We ran r²SCAN+rVV10 on CoSeBr [Pmmn, #59] and found that its unit cell dimension a is 3.470 angstrom, its b-axis lattice constant is 4.707 angstrom, its unit-cell edge length c is 7.690 angstrom, its calculated density is 5.758 g/cm^3, its average distance from each atom to its closest neighbor is 2.361 angstrom and its mean interlayer d-spacing is 7.690 angstrom.
When Bi substituting for Mg (Bi_Mg) in NiAs-type MgTe [P6_3/mmc, #194] (substituted fraction x = 1/24) is calculated with DFT (r2SCAN), the unit cell dimension a is 4.222 angstrom, the unit-cell edge length c is 6.934 angstrom, the average bond length at the dopant site (6 nearest neighbors) is 3.099 angstrom and the relative change in mean atomic volume is 1.683 %.
We ran DFT (r2SCAN) on Mo2TaVO10 [P4mm, #99] and found that its unit cell dimension a is 6.902 angstrom and its unit-cell edge length c is 3.969 angstrom.
We ran r²SCAN+rVV10 on Re substituting for Sb (Re_Sb) (site 2 of 3) in SbTe [P-3m1, #164] (substituted fraction x = 1/18) and found that its unit cell dimension a is 4.281 angstrom, its unit-cell edge length c is 23.97 angstrom, its average bond length at the dopant site (6 nearest neighbors) is 2.706 angstrom and its relative change in mean atomic volume is -2.231 %.
When Si substituting for In (Si_In) (site 1 of 2) in Al3GaIn2P6 [P3m1, #156] (substituted fraction x = 1/6) is calculated with DFT (r2SCAN), the unit cell dimension a is 3.939 angstrom, the unit-cell edge length c is 19.40 angstrom, the average bond length at the dopant site (4 nearest neighbors) is 2.269 angstrom and the relative change in mean atomic volume is -1.638 %.
We ran DFT (r2SCAN) on Ca substituting for Ba (Ca_Ba) in AuBa2 [I4/mmm, #139] (substituted fraction x = 1/18) and found that its unit cell dimension a is 4.039 angstrom, its unit-cell edge length c is 15.16 angstrom, its average bond length at the dopant site (9 nearest neighbors) is 3.609 angstrom and its relative change in mean atomic volume is -1.732 %.
We ran DFT (r2SCAN) on CuAuV4C2 [P-6m2, #187] and found that its unit cell dimension a is 2.902 angstrom, its unit-cell edge length c is 13.00 angstrom, its calculated density is 8.555 g/cm^3, its average distance from each atom to its closest neighbor is 2.182 angstrom and its shortest interatomic distance is 1.997 angstrom.
When LiK2P [Cmcm, #63] is calculated with DFT (PBEsol), the unit cell dimension a is 4.796 angstrom, the b-axis lattice constant is 8.304 angstrom, the calculated density is 1.784 g/cm^3, the average distance from each atom to its closest neighbor is 3.011 angstrom and the average distance from Li to its 3 nearest neighbors is 2.768 angstrom.
When GaPdRuHf [I-4m2, #119] is calculated with DFT (r2SCAN), the unit cell dimension a is 4.227 angstrom, the unit-cell edge length c is 6.977 angstrom, the calculated density is 12.14 g/cm^3, the average distance from each atom to its closest neighbor is 2.740 angstrom and the shortest interatomic distance is 2.740 angstrom.
When Si substituting for Bi in In3Bi3Se8 [R-3m] (1 in 6) is calculated with DFT (r2SCAN), the unit cell dimension a is 8.420 angstrom, the unit-cell edge length c is 20.35 angstrom, the average bond length at the dopant site (6 nearest neighbors) is 2.749 angstrom and the relative change in mean atomic volume is -3.198 %.
We ran DFT (PBEsol) on Mn2PAs [Pmn21] and found that its unit cell dimension a is 3.221 angstrom, its b-axis lattice constant is 5.290 angstrom and its unit-cell edge length c is 5.870 angstrom.
When Te substituting for Br (Te_Br) (next to 3 Pb) in a sheet of Pb2CaBr6 (substituted fraction x = 1/18) is calculated with hybrid DFT (HSE06), the unit cell dimension a is 4.417 angstrom, the b-axis lattice constant is 22.95 angstrom, the height difference Δz between the highest and lowest atoms is 3.597 angstrom, the average bond length at the dopant site (3 nearest neighbors) is 3.164 angstrom and the relative change in area per atom is -0.100 %.
When Mn substituting for Ti (Mn_Ti) in Ta2TiCr2C5 [R3m, #160] (substituted fraction x = 1/4) is calculated with DFT (r2SCAN) (remark: not the ground state), the unit cell dimension a is 3.095 angstrom, the unit-cell edge length c is 36.55 angstrom, the average bond length at the dopant site (6 nearest neighbors) is 2.141 angstrom and the relative change in mean atomic volume is -0.438 %.
When ordered Sr0.5Ca1.5Zn [P4/mmm, #123] is calculated with DFT (r2SCAN), the unit cell dimension a is 3.756 angstrom, the unit-cell edge length c is 13.62 angstrom, the calculated density is 2.927 g/cm^3, the average distance from each atom to its closest neighbor is 3.281 angstrom and the shortest interatomic distance is 3.180 angstrom.
We ran DFT (r2SCAN) on OsFrF6 [R-3, #148] and found that its unit cell dimension a is 7.964 angstrom, its unit-cell edge length c is 8.180 angstrom, its calculated density is 5.846 g/cm^3, its average distance from each atom to its closest neighbor is 2.052 angstrom and its shortest interatomic distance is 1.890 angstrom.
When Pt substituting for Li (Pt_Li) in LiFrPo [P4/nmm, #129] (substituted fraction x = 1/8) is calculated with hybrid DFT (HSE06), the unit cell dimension a is 5.207 angstrom, the unit-cell edge length c is 8.564 angstrom, the average bond length at the dopant site (4 nearest neighbors) is 2.900 angstrom and the relative change in mean atomic volume is -0.954 %.
When Zr substituting for Ta (Zr_Ta) in 6H-Ta2Ba4O9 [P6_3/m, #176] (substituted fraction x = 1/4) is calculated with DFT (r2SCAN), the unit cell dimension a is 6.138 angstrom, the unit-cell edge length c is 16.34 angstrom, the average bond length at the dopant site (3 nearest neighbors) is 2.001 angstrom and the relative change in mean atomic volume is 0.219 %.
We ran DFT (PBEsol) on CdIn4Sb4Se [Cm] (remark: doubtful: the k-mesh, or the interpolation on it, may be too coarse) and found that its unit cell dimension a is 7.874 angstrom and its b-axis lattice constant is 4.605 angstrom.
We ran DFT (r2SCAN) on NiPtSr2O6 [R-3, #148] and found that its unit cell dimension a is 5.563 angstrom, its unit-cell edge length c is 13.07 angstrom, its calculated density is 7.464 g/cm^3, its average distance from each atom to its closest neighbor is 2.038 angstrom and its shortest interatomic distance is 1.930 angstrom.
When K2MgH4Cr2O10 [P-1] is calculated with hybrid DFT (HSE06), the unit cell dimension a is 5.682 angstrom, the b-axis lattice constant is 6.471 angstrom and the unit-cell edge length c is 7.631 angstrom.
We ran DFT (r2SCAN) on Bi substituting for Te (next to 2 Re and 1 Sn) in Re3SnS4Te4 [R3m] (1 in 16) and found that its unit cell dimension a is 7.097 angstrom, its unit-cell edge length c is 20.83 angstrom, its average bond length at the dopant site (3 nearest neighbors) is 2.906 angstrom and its relative change in mean atomic volume is 0.593 %.
We ran DFT (r2SCAN) on GaAuZr4 [P4/mcc, #124] and found that its unit cell dimension a is 6.786 angstrom, its unit-cell edge length c is 5.414 angstrom, its calculated density is 8.413 g/cm^3, its average distance from each atom to its closest neighbor is 2.821 angstrom and its shortest interatomic distance is 2.707 angstrom.
When P substituting for Se (P_Se) in Pt3Cs2Se4 [Fmmm, #69] (substituted fraction x = 1/16) is calculated with DFT (r2SCAN), the unit cell dimension a is 6.685 angstrom, the b-axis lattice constant is 11.43 angstrom, the unit-cell edge length c is 14.07 angstrom, the average bond length at the dopant site (3 nearest neighbors) is 2.274 angstrom and the relative change in mean atomic volume is -0.196 %.
We ran DFT (PBEsol) on XA-type GaCoMn2 (remark: doubtful) and found that its unit cell dimension a is 5.664 angstrom. Experiment gives GaCoMn2 (F-43m) a = 5.877 Å (polycrystal, powder XRD).
We ran r²SCAN+rVV10 on P substituting for Se (P_Se) in ordered MoSe0.5Te1.5 [P2/m, #10] (substituted fraction x = 1/4) and found that its unit cell dimension a is 6.033 angstrom, its b-axis lattice constant is 3.497 angstrom, its unit-cell edge length c is 13.79 angstrom, its average bond length at the dopant site (3 nearest neighbors) is 2.395 angstrom and its relative change in mean atomic volume is -1.399 %.
When Nb2W5Mo5 [C2/m] is calculated with DFT (r2SCAN), the unit cell dimension a is 9.565 angstrom, the b-axis lattice constant is 4.496 angstrom, the unit-cell edge length c is 9.521 angstrom and the conventional unit-cell parameter β is 109.5 degrees.
When In7P4As2Sb [Cm, #8] is calculated with DFT (r2SCAN), the unit cell dimension a is 7.410 angstrom, the b-axis lattice constant is 4.278 angstrom and the unit-cell edge length c is 24.68 angstrom.
We ran DFT (r2SCAN) on Pd4ZrHf2Si4 [Immm, #71] and found that its unit cell dimension a is 3.967 angstrom, its b-axis lattice constant is 6.779 angstrom, its unit-cell edge length c is 13.04 angstrom, its calculated density is 9.341 g/cm^3, its average distance from each atom to its closest neighbor is 2.524 angstrom and its shortest interatomic distance is 2.392 angstrom.
When Sn substituting for Ge (Sn_Ge) in Al4NiGdGe2 [R-3m, #166] (substituted fraction x = 1/8) is calculated with DFT (PBEsol), the unit cell dimension a is 4.086 angstrom, the unit-cell edge length c is 30.93 angstrom, the average bond length at the dopant site (7 nearest neighbors) is 2.838 angstrom and the relative change in mean atomic volume is 1.651 %.
We ran DFT (r2SCAN) on GaB4P5 [Imm2, #44] and found that its unit cell dimension a is 3.315 angstrom, its b-axis lattice constant is 16.74 angstrom and its unit-cell edge length c is 4.736 angstrom.
When Cu substituting for Zn (Cu_Zn) (3-fold site) in Zn3RhCa3 [P-1, #2] (substituted fraction x = 1/12) is calculated with DFT (r2SCAN), the unit cell dimension a is 4.167 angstrom, the b-axis lattice constant is 5.795 angstrom, the unit-cell edge length c is 14.67 angstrom, the average bond length at the dopant site (3 nearest neighbors) is 2.524 angstrom and the relative change in mean atomic volume is -0.318 %.
When SnRh3 [P6_3/mmc, #194] is calculated with DFT (r2SCAN), the unit cell dimension a is 5.593 angstrom and the unit-cell edge length c is 4.464 angstrom.